Calculated properties

PBE run on PtNiGe2(010) slab in Pmc2_1, d_slab = 6.1 Å finished: surface formation energy = 1.53 J/m²
PBEsol run on InAlN2 in P3m1, (11-20) surface, 6.6 Å film finished: calculated energy band gap = 1.16 eV; vs experimental value: Al0.5In0.5N (alloy, wurtzite, P63mc): optical gap = 2.56 eV (film, sputtered on sapphire, degenerate n-type 10^20-10^21 cm-3, Burstein-Moss shifted)
LDA run on LiCd in Fd-3m, (110) surface, 9.2 Å film finished: avg. NN distance rNN = 2.725 angstrom, vertical distance between the film's topmost and bottommost nuclei = 6.786 angstrom, shortest interatomic distance = 2.649 angstrom
r2SCAN run on ordered GeS0.5Se0.5, neutral vacancy on the germanium sublattice (VGe) (next to 2 S and 1 Se) in a sheet, 36-atom supercell, referenced to the pure elements (remark: doubtful: it includes the strain energy of another functional's geometry) finished: ΔEf = 0.53 eV
PET-OMat-S (machine-learned potential) run on CuInSe2 (copper indium diselenide) in P3m1, neutral hydrogen interstitial (H(i)), 36-atom supercell, referenced to the pure elements finished: ΔEf = 0.66 eV
PBE run on Ca2N (dicalcium nitride) in R-3m finished: unit-cell parameter a = 3.612 angstrom, lattice parameter c = 19.25 angstrom, ρ = 2.157 g/cm³, avg. NN distance rNN = 2.433 angstrom, shortest interatomic distance = 2.433 angstrom; vs experimental value: a = 3.624, c = 19.1 Å (powder diffraction)
vdW-DF-C09 run on AlB3N4 in Pm, neutral N vacancy (site 1 of 4), 32-atom cell finished: net μ_spin per cell = 1 μ_B, largest atomic spin magnetic moment = 0.217 μ_B
PET-OMat-S (machine-learned potential) run on InGaNAs(11-20) slab in P3m1, d_slab = 7.4 Å finished: surface formation energy = -0.10 J/m²
PW91 run on 1T-Li2MnO2(0001) slab, d_slab = 15.7 Å finished: ionization energy = 1.66 eV
PBE run on Cd3Hg2SeTe4 in I-4m2 finished: volume = 35.2 Å³/atom
PBEsol run on Na3AsS4 (sodium thioarsenate) in I-43m, (001) facet, d_slab = 10.5 Å finished: electron affinity (EA) = 4.22 eV
PBE+rVV10L run on TiSnS4 in C2/m, two-dimensional crystal, 1L finished: ionization energy = 6.33 eV
PBE+D3(BJ) run on Ag3Sb(100) slab in Pmmn, d_slab = 9.6 Å finished: work function Φ = 4.29 eV
PBE run on In4AlGaAs2Sb4 in Cm (remark: doubtful: it includes the strain energy of another functional's geometry) finished: E_mix (ref. In2AlAsSb2 and In2GaAsSb2, both Imm2) = 0.062 meV/atom
AM05 run on alpha-lead(II) fluoride(001) slab, d_slab = 7.8 Å finished: electron affinity (EA) = 2.00 eV
optB88-vdW run on Al2Cu in P-3m1 finished: electronic DOS in a window of about ±0.4 eV centered on the Fermi energy = 0.259 states/eV per atom
PBE run on NaSi2(001) slab in P4_132, d_slab = 6.4 Å finished: ionization energy = 4.12 eV
LDA run on beta-gallium(III) oxide(100) slab in C2/m, d_slab = 17.9 Å finished: ionization energy = 7.38 eV
r2SCAN run on Pt2Si3(0001) slab in P6_3/mmc, d_slab = 6.0 Å finished: work function Φ = 4.28 eV
PET-OMat-S (machine-learned potential) run on SnSiC2 in R3m finished: bulk modulus K = 157 GPa
r2SCAN run on froodite (Bi2Pd), (001) facet, d_slab = 22.4 Å (remark: doubtful: it includes the strain energy of another functional's geometry) finished: surface formation energy = 0.42 J/m²
TPSS run on InGa4AlN6 in P3m1, neutral In-on-Ga antisite (site 2 of 4), 36-atom cell, from the pure elements (remark: doubtful: it includes the strain energy of another functional's geometry) finished: ΔEf = 1.35 eV
PBEsol run on Au (gold) in Fm-3m finished: Hill-averaged Poisson ratio = 0.433, speed of sound (longitudinal, polycrystalline) = 3.292 km/s, transverse wave speed cT in a polycrystalline solid = 1.129 km/s, Debye temperature ΘD from the average sound velocity = 148.6 K; vs experimental value: Poisson's ratio = 0.42, longitudinal speed of sound = 3.25 km/s, transverse speed of sound = 1200 m/s (293 K, hard-drawn), Debye temperature = 170 K (3-layer polytype, calorimetric, Debye curve fitted where Cm = half of 3R)
PBEsol+D3(BJ) run on hexagonal-diamond germanium(11-20) slab in P6_3/mmc, H-terminated 10.0 Å slab finished: calculated direct gap Eg,dir = 1.429 eV